{"compound": "TaTiRu3", "space_group": "Cmcm, #63", "method": "LDA (VWN)", "density of states within about 0.2 eV of the Fermi level [states/eV per atom]": 0.507}
{"compound": "Al3As2Sb", "space_group": "P3m1", "method": "DFT-PBEsol", "transverse speed of sound in a polycrystal [km/s]": 2.987, "elastic Debye temperature [K]": 339.1}
{"compound": "CdAl4As4S", "space_group": "R3m", "system": "-0.5% biaxial strain in the (10-10) plane", "method": "r2SCAN0", "calculated smallest direct gap [eV]": 3.366}
{"compound": "PtCu2Al", "space_group": "P4/mmm, #123", "method": "PET-OMAD-S (machine-learned potential)", "elastic constant C44 [GPa]": 87.29, "Poisson's ratio (Hill average)": 0.324, "longitudinal speed of sound in a polycrystal [km/s]": 4.846, "transverse speed of sound in a polycrystal [km/s]": 2.475, "elastic Debye temperature [K]": 352.6}
{"compound": "rock-salt ZnO", "space_group": "Fm-3m", "method": "HSE06+D3(BJ)", "volume [Å³ per atom]": 9.5, "experiment": "ZnO (P63mc): volume = 11.90 Å³/atom (293 K, diffraction)"}
{"compound": "BeZn2S2Se", "space_group": "I-4m2, #119", "method": "DD-r2SCANH", "calculated smallest direct gap [eV]": 4.007}
{"compound": "In2SiGeO7", "space_group": "P21", "method": "r2SCAN+D3(BJ)", "volume [Å³ per atom]": 12.3}
{"compound": "TiNiCuSi2", "space_group": "I-4m2, #119", "method": "SevenNet-0 (machine-learned potential)", "formation energy [eV per atom]": -0.52}
{"compound": "MgHg2Cd2S5", "space_group": "Imm2, #44", "method": "DFT-r2SCAN", "hole mass (harmonic mean over directions) [m_e]": 0.362}
{"compound": "NaSr2LaSe4", "space_group": "P2/m", "method": "DFT-PBEsol", "volume [Å³ per atom]": 28.6}
{"compound": "KNa2AuSe2", "space_group": "Pnnm", "method": "DFT (LDA)", "volume [Å³ per atom]": 24.7}
{"compound": "GaInSSe", "space_group": "R3m, #160", "method": "DFT-PBEsol", "elastic constant C44 [GPa]": 23.50, "Poisson's ratio (Hill average)": 0.305, "longitudinal speed of sound in a polycrystal [km/s]": 3.811, "transverse speed of sound in a polycrystal [km/s]": 2.019, "elastic Debye temperature [K]": 242.5}
{"compound": "RuRh2", "space_group": "P-3m1", "method": "DFT-PBEsol", "density of states within about 0.2 eV of the Fermi level [states/eV per atom]": 1.067, "mean Fermi velocity [10⁵ m/s]": 5.460, "Drude plasma energy (mean over directions) [eV]": 8.819, "Drude plasma energy (in the basal plane) [eV]": 9.374, "Drude plasma energy (along c) [eV]": 7.587, "resistivity times mean free path, ρλ (mean over directions) [10⁻¹⁶ Ω m²]": 4.198}
{"compound": "YMn2Cd", "space_group": "R3m, #160", "method": "DFT-PBEsol", "remark": "doubtful", "density of states within about 0.2 eV of the Fermi level [states/eV per atom]": 0.985, "mean Fermi velocity [10⁵ m/s]": 2.099, "spin polarisation near the Fermi level [%]": -19.08, "shear modulus (Hill average) [GPa]": 24.64, "Young's modulus (Hill average) [GPa]": 63.98, "elastic constant C11 [GPa]": 88.05}
{"compound": "Ba3PdO4", "space_group": "I4/mmm, #139", "method": "GAM", "remark": "doubtful", "hole mass (harmonic mean over directions) [m_e]": 2.679}
{"compound": "Hf2GaBi3", "space_group": "P-4m2, #115", "method": "DFT-r2SCAN", "volume [Å³ per atom]": 24.1}
{"compound": "MgHg2Zn3Te6", "space_group": "P3m1, #156", "method": "DFT-PBEsol", "hole mass (harmonic mean over directions) [m_e]": 0.119, "shear modulus (Hill average) [GPa]": 16.60, "Young's modulus (Hill average) [GPa]": 44.21, "elastic constant C11 [GPa]": 66.30, "elastic constant C12 [GPa]": 33.96}
{"compound": "GaAl4P5", "space_group": "I-4, #82", "system": "-0.8% biaxial strain parallel to (001)", "method": "DFT-r2SCAN", "calculated smallest direct gap [eV]": 2.309}
{"compound": "Sr4TeSe3", "space_group": "P4/mmm, #123", "method": "MS-PBEl", "volume [Å³ per atom]": 33.7}
{"compound": "K2CaCdBi2", "space_group": "P-4m2, #115", "method": "DFT-PBEsol", "remark": "doubtful: the gap is so narrow that the bands may be inverted", "hole mass (harmonic mean over directions) [m_e]": 0.107}
{"compound": "Sc2S3", "space_group": "C2/m", "method": "DFT-r2SCAN", "lattice constant a [Å]": 13.83, "lattice constant b [Å]": 3.720, "lattice constant c [Å]": 8.606, "density [g/cm³]": 2.893, "mean distance to the nearest neighbour [Å]": 2.512, "β of the conventional cell [°]": 105.3, "experiment": "Sc2S3 (Fddd): density = 2.897 g/cm³ (directly measured density)"}
{"compound": "Nb2TaMo", "space_group": "Fm-3m, #225", "method": "DFT-r2SCAN", "density of states within about 0.2 eV of the Fermi level [states/eV per atom]": 1.063, "mean Fermi velocity [10⁵ m/s]": 6.051, "Drude plasma energy (mean over directions) [eV]": 8.501, "resistivity times mean free path, ρλ (mean over directions) [10⁻¹⁶ Ω m²]": 4.975}
{"compound": "GeTe", "space_group": "Pmn2_1, #31", "method": "DFT (LDA)", "remark": "doubtful; without LO-TO splitting", "highest zone-center phonon frequency [cm⁻¹]": 128, "experiment": "GeTe (rhombohedral ferroelectric, R3m): highest zone-centre phonon = 127 cm⁻¹ (Raman scattering)"}
{"compound": "Ba2TeH2", "space_group": "I4/mmm, #139", "method": "DFT-PBEsol", "volume [Å³ per atom]": 25.6}